At the r2SCAN meta-GGA level, rhombohedral AuAgNi2In (space group R3m) shows a volume of 15.7 Å³ per atom.
At the DFT (PBEsol) level, orthorhombic Cu3Pt9Al4 (space group Amm2) shows a volume of 13.9 Å³ per atom.
According to r2SCAN meta-GGA, V4CrMn (space group P4/mmm) has a volume of 12.3 Å³ per atom.
According to PET-OMAD-S+D3(BJ) (machine-learned potential), C6H4BBrO2 (space group C2/c) has a volume of 11.3 Å³ per atom. In experiments on it, the volume is 12.09 Å³/atom (120 K, diffraction).